First-principles data

Calculations on ZnBeSe2 (Cm) with HSE06 yield a computed minimum direct band gap of 3.50 eV and a bandgap calculated with spin–orbit coupling (SOC) of 3.41 eV. With HSE06, we obtain for Ac2SiBr2 (P-3m1) a computed minimum direct band gap of 0.88 eV, a bandgap calculated with spin–orbit coupling (SOC) of 0.80 eV and a computed direct band gap with SOC of 0.80 eV. Calculations on monoclinic Bi1 Cl5 Cs1 Cu1 (C2/c) with r2SCAN+rVV10 yield a computed minimum direct band gap of 1.41 eV and a bandgap calculated with spin–orbit coupling (SOC) of 0.74 eV. Calculations on rhombohedral H1 Si3 (R3̄m) with HSE06 yield a computed minimum direct band gap of 2.09 eV and a bandgap calculated with spin–orbit coupling (SOC) of 1.43 eV. Calculations on triclinic C₅H₁₀N₁₀O₂ (P1̄) with HSE06 yield a computed minimum direct band gap of 4.60 eV and a bandgap calculated with spin–orbit coupling (SOC) of 4.58 eV. Calculations on monoclinic K1 O5 Pu1 V1 (C2/c) with r2SCAN+U yield a computed minimum direct band gap of 1.35 eV and a bandgap calculated with spin–orbit coupling (SOC) of 1.29 eV. Calculations on tetragonal LaGaO₃ (lanthanum gallate) (P4/mbm) with HSE06 yield a computed minimum direct band gap of 5.00 eV and a bandgap calculated with spin–orbit coupling (SOC) of 4.72 eV. Measurements on LaGaO3 (Pnma) find a band gap of 4.4 eV. Measurements on LaGaO3 (orthorhombic perovskite, Pnma) find a band gap of 4.4 eV. Calculations on LaAg(SO4)2 (P-1) with GW (G0W0 from r2SCAN) yield a computed minimum direct band gap of 7.35 eV, a spectral weight of the quasiparticle peak at the VBM of 0.80, a Z factor at the conduction band edge of 0.85, a bandgap calculated with spin–orbit coupling (SOC) of 7.11 eV and a computed direct band gap with SOC of 7.20 eV. With HSE06, we obtain for monoclinic Ag2 Cu1 O4 Pt1 (P2/m) a computed minimum direct band gap of 2.18 eV and a bandgap calculated with spin–orbit coupling (SOC) of 1.82 eV. With r2SCAN+rVV10, we obtain for monoclinic Ac1 Ce2 Na3 Te6 (C2/m) a computed minimum direct band gap of 1.06 eV and a bandgap calculated with spin–orbit coupling (SOC) of 1.00 eV. With HSE06, we obtain for tetragonal N4 Na2 P1 Ta1 (I4̄) a computed minimum direct band gap of 4.40 eV, a bandgap calculated with spin–orbit coupling (SOC) of 4.05 eV and a computed direct band gap with SOC of 4.37 eV. With HSE06, we obtain for tetragonal Bi1 Cs2 P1 Sr2 (P4mm) a computed minimum direct band gap of 1.59 eV, a bandgap calculated with spin–orbit coupling (SOC) of 1.16 eV and a computed direct band gap with SOC of 1.16 eV. Calculations on monoclinic Al1 K1 Se2 (C2/c) with HSE06 yield a computed minimum direct band gap of 3.81 eV and a bandgap calculated with spin–orbit coupling (SOC) of 3.76 eV. Calculations on rhombohedral Ce1 Cl6 K3 (R3̄) with HSE06 yield a computed minimum direct band gap of 4.83 eV. With GW (G0W0 from r2SCAN), we obtain for rhombohedral In1 Na1 S2 (R3̄m) a computed minimum direct band gap of 3.52 eV, a spectral weight of the quasiparticle peak at the VBM of 0.76, a Z factor at the conduction band edge of 0.81, a bandgap calculated with spin–orbit coupling (SOC) of 3.29 eV and a computed direct band gap with SOC of 3.50 eV. When In1 Na1 S2 (R-3m) is measured, the band gap is 2.3 eV. Calculations on tetragonal Cd1 Cs1 Na1 Se2 (I4̄m2) with HSE06 yield a computed minimum direct band gap of 2.24 eV and a bandgap calculated with spin–orbit coupling (SOC) of 2.17 eV.